DFT results

Sc$_{4}$AsSe$_{3}$ (Cmmm, orthorhombic)
functional: SevenNet-l3i5 (machine-learned potential)
volume: 21 A^3/atom

hexagonal close-packed Lu, uniaxial strain ∥ [11$\bar{2}$0]: -1.5%
functional: DFT-HSE06
volume: 30 A^3/atom
observed: unstrained Lu (P63/mmc): volume = 29.50 Å³/atom (diffraction)